Calculated properties

## cubic PtW₂ (No. 225)
r2SCAN+rVV10 results
volume: 18.4 Å³/atom

## Ga2PAs (P3m1), P3m1 order with 17% unlike pairs
DFT-PBEsol results
volume: 21.3 Å³/atom

## hexagonal Cu₂La (No. 191), -1% (112̄0) biaxial strain
DFT-PBEsol results
volume: 19.6 Å³/atom
experimental value: unstrained Cu2La (P6/mmm): volume 20.81 Å³/atom (diffraction)

## monoclinic VTaO₅ (No. 8), ε_[100] = +1.5%, uniaxial
PET-OMAD-S (machine-learned potential) results
volume: 12.9 Å³/atom
experimental value: unstrained VTaO5 (Pnma): volume 16.19 Å³/atom (diffraction)

## GeSi2 (P3m1), +2% uniaxial strain along [0001]
Tersoff (force field) results
volume: 21.1 Å³/atom

## Na4H3F (Pm-3m), -1% uniaxial strain along [110]
rev-vdW-DF2 results
volume: 13.6 Å³/atom

## hexagonal lutetium monosulfide (LuS) (No. 194)
DFT-PBE results
volume: 19.9 Å³/atom
experimental value: LuS (Fm-3m): volume 18.82 Å³/atom (diffraction)

## trigonal iron diselenide (FeSe₂) (No. 164)
PBE+D3(BJ) results
remark: not the ground state
volume: 17.8 Å³/atom
experimental value: FeSe2 (Pnnm): volume 16.52 Å³/atom (198 K, diffraction)

## tetragonal thallium tetrafluoroaluminate (TlAlF₄) (No. 123), ε_[001] = +3%, uniaxial
RPBE results
volume: 15.9 Å³/atom
experimental value: unstrained TlAlF4 (P4/mmm): volume 14.23 Å³/atom (diffraction)

## ScRe2 (P63/mmc)
PET-MAD-S 1.6 (machine-learned potential) results
volume: 17.0 Å³/atom
experimental value: volume 17.23 Å³/atom (diffraction)

## trigonal BiSnCuIn (No. 156)
MACE-MPA-0 (machine-learned potential) results
volume: 26.4 Å³/atom

## tetragonal Sr₂BaGe₃O₉ (No. 123)
DFT (r2SCAN) results
volume: 11.4 Å³/atom

## orthorhombic Fe₂OF₃ (No. 63), -0.5% (001) biaxial strain
PET-OMat-S (machine-learned potential) results
remark: not the ground state
volume: 12.0 Å³/atom

## rhombohedral Ti₅CN₄ (No. 166), -3% (112̄0) biaxial strain
DFT-PBEsol results
volume: 9.0 Å³/atom

## hexagonal CuAgN (No. 194)
DFT-PBEsol results
volume: 12.5 Å³/atom

## trigonal germanium diselenide (GeSe₂) (No. 164)
DFT (LDA) results
volume: 21.2 Å³/atom

## Al3AsSb2 (Imm2), +2.4% biaxial strain in the (001) plane
PET-OMat-S (machine-learned potential) results
volume: 28.5 Å³/atom

## monoclinic Pt₂Ir₂GeSi₃ (No. 6), +2% (001) biaxial strain
DFT-PBE results
volume: 15.6 Å³/atom

## rhombohedral AlGaSc₂O₆ (No. 146)
SevenNet-0+D3(BJ) (machine-learned potential) results
volume: 10.3 Å³/atom

## SmB5P (P4mm), +2.4% uniaxial strain along [001]
DFT-PBE results
volume: 11.8 Å³/atom

## NiMn2Zn (P4/mmm)
DFT-PBEsol results
volume: 12.3 Å³/atom

## orthorhombic MoTa (No. 65)
DFT (LDA) results
volume: 16.1 Å³/atom

## rhombohedral AlIn₃P₂Sb₂ (No. 160)
SevenNet-l3i5 (machine-learned potential) results
volume: 29.6 Å³/atom

## Mn2SSe (R-3m), no spin
DFT-PBE results
volume: 14.1 Å³/atom